When BiSb3S2Se2Te2 (#6) (ε = -3.6% along [100], all other strain components zero) is calculated with HSE06+D3, the calculated band gap is 0.63 eV. We ran HSE06 on Pd2PtSc (#123) and found that its calculated band gap is 0.00 eV. When NbP2 (#191) is calculated with HSEsol, the calculated band gap is 0.00 eV. When Al2TeO6 (#162) (under biaxial strain of +3% in the (11-20) plane, other dimensions fixed) is calculated with HSE06, the calculated band gap is 3.03 eV. We ran PBEsol on Mg2Hg5Se7 (#166) and found that its calculated band gap is 0.00 eV. Measurements on unstrained MgTe (F-43m) find a band gap of 3.5 eV (quoted in the Experimental column of Table 1). When MgTe (F-43m) (-4.5% uniaxial strain along [111], other dimensions held) is calculated with revPBE0, the calculated band gap is 4.00 eV. When ReO3-type ScF3 is calculated with GW (G₀W₀@LDA), the calculated band gap is 11.17 eV. We ran PBEsol on Mn2Sr2OSe2F2 (#139) (in the ferromagnetic phase) and found that its calculated band gap is 0.00 eV. We ran HSEsol on LiN3 (R-3m) (+3.38% shear strain between [0001] and [1-100]) and found that its calculated band gap is 4.65 eV. We ran mBJ on M'-LuTaO4 (P2/c) (+2% biaxial strain in the (100) plane, other dimensions held) and found that its calculated band gap is 5.45 eV. When C2Cl16Si6 (#2) (pressure: 4.5 GPa) is calculated with rVV10, the calculated band gap is 4.08 eV. When Ga2In4Se5S (#156) (-2.4% strain applied along the [1-100] axis) is calculated with r2SCAN+D3(BJ), the calculated band gap is 1.03 eV.